First-principles data

Compound; Space group; Case; observed; Method; Remark; Result
PdP2; C2/c; -; -; HSE06; -; cell volume per atom 16.7 A^3/atom
GaIrRuV; F-43m; at 3 gigapascals; -; LDA; -; net spin moment 0.20 μ_B/atom
MgNaAs; P4/nmm; -; volume = 23.18 Å³/atom (diffraction); PET-OMat-S (machine-learned potential); -; cell volume per atom 23.4 A^3/atom
BiSrNa2F; P4/mmm; -; -; LDA; -; theoretical minimum direct band gap 0.487 eV
ordered Cs0.5Na0.5C; Pmmn; -; -; HSE06; -; theoretical band gap 4.68 eV
MgCdS2; P4/mmm; -; -; HSE06; -; frequency of the lowest Γ-point optical mode (negative values denote imaginary frequencies) 82.74 cm-1
In5P2Bi3; I-4m2; -; -; r²SCAN; -; E_form -0.12 eV atom⁻¹
ZrAg3KSe4; P-43m; -; -; PBEsol; -; cell volume per atom 28.9 A^3/atom
CsLiPdF6; P312; -; -; r²SCAN+D3(BJ)-ATM; doubtful; hole effective mass (harmonic mean over directions) 5.786 m0
RhPtW; I4mm; -; -; PBEsol; -; cell volume per atom 14.7 A^3/atom
Lu3CdN; Pm-3m; -; -; MACE-MPA-0 (machine-learned potential); -; "G_H 54.27 GPa; VRH Young's modulus 135.9 GPa; elastic tensor component C11 150.2 GPa; elastic tensor component C12 61.68 GPa; elastic tensor component C44 62.18 GPa; VRH Poisson's ratio 0.252"
Cu3O; P-31m; at 12 gigapascals; -; r²SCAN; -; cell volume per atom 10.0 A^3/atom
AlTa; P4/nmm; lattice parameters set to WAl values; -; r²SCAN; -; "density of states N(E) averaged over approximately E_F ± 0.2 eV 0.690 states/eV per atom; mean Fermi speed 4.872 10⁵ m/s; intraband plasma frequency ω_p (isotropic average) 5.673 eV; in-plane Drude plasma frequency 6.163 eV; c-axis unscreened plasma energy 4.538 eV; orientationally averaged ρλ figure of merit 8.110 10⁻¹⁶ Ω m²"
La6TeS12; R-3; -; -; PBEsol; -; "density ρ 4.482 g/cm3; average nearest-neighbor distance 2.722 Å; a-axis length 12.09 Å; unit-cell parameter c 11.81 Å; average of the 7 shortest interatomic distances from the La site 2.905 Å"
Ca2As3PN8; P1; -; -; PBEsol; -; "relative permittivity ε_r (electronic contribution, averaged over directions) 5.007; directionally averaged long-wavelength refractive index 2.238"
V2BC; Amm2; on the lattice of Ti2BC; -; HSE06; -; theoretical band gap 0.00 eV
ordered Cd0.75Mg0.25S0.75Te0.25; P3m1; -; -; PET-OMAD-S (machine-learned potential); -; "G_H 14.91 GPa; VRH Young's modulus 40.83 GPa; elastic tensor component C11 71.35 GPa; elastic tensor component C12 43.98 GPa; elastic tensor component C13 39.24 GPa; elastic tensor component C33 80.72 GPa"
InCuTi4N2; P-6m2; -; -; r²SCAN; -; theoretical band gap 0.00 eV
YZrGe; P4/nmm; -; -; MS0; -; E_form -0.78 eV atom⁻¹
CdGa2PbAs4; I-42m; -; -; LDA; -; "elastic tensor component C44 41.68 GPa; VRH Poisson's ratio 0.283; longitudinal wave speed c_L in a polycrystal 4.090 km s⁻¹; polycrystalline transverse sound velocity 2.250 km s⁻¹; elastic-constant Debye temperature T_D 255.0 K"
PtPd2Hf; P4/mmm; -; -; r²SCAN; -; cell volume per atom 15.9 A^3/atom
AlSc2N3; P-3m1; -; -; r²SCAN; -; "a-axis length 3.091 Å; unit-cell parameter c 7.532 Å; density ρ 4.233 g/cm3; average nearest-neighbor distance 2.165 Å; minimum first-shell coordination distance d_min of N 2.109 Å; longest N bond length in the first coordination shell 2.221 Å"
AlSe; R3m; -; -; optB88-vdW; -; theoretical band gap 1.28 eV
PtV7; I4/mmm; -; -; HSE06; -; theoretical band gap 0.00 eV
BaSe2; I4/mcm; -; -; PBEsol0; -; theoretical band gap 2.31 eV
ZnCuNb; Cmcm; -; -; PBEsol; -; room-temperature resistivity 55.0 μΩ·cm
B4AlP3As2; R3m; -; -; PBEsol; -; cell volume per atom 13.9 A^3/atom
GaAsSiO; P4/nmm; lattice parameters set to CrAsSiO values; -; CHGNet 0.3.0 (machine-learned potential); doubtful: it relaxed to a cell whose proportions differ from the given one's by over 8%; frequency of the lowest Γ-point optical mode (negative values denote imaginary frequencies) 25.46 cm-1
ordered In0.25Ga0.25Al0.5N; I-42m; biaxially strained by +1.2% in the (001) plane; -; mBEEF; -; cell volume per atom 11.9 A^3/atom
Pb2AgLiBr6; R3; -; -; TASK; doubtful; hole effective mass (harmonic mean over directions) 3.242 m0
PbSnSSe; P2/m; -1% uniaxial strain along [100]; -; HSE06; -; cell volume per atom 27.0 A^3/atom
CrCoO3; R-3; -; -; HSE06; -; electron effective mass m* 2.05 m0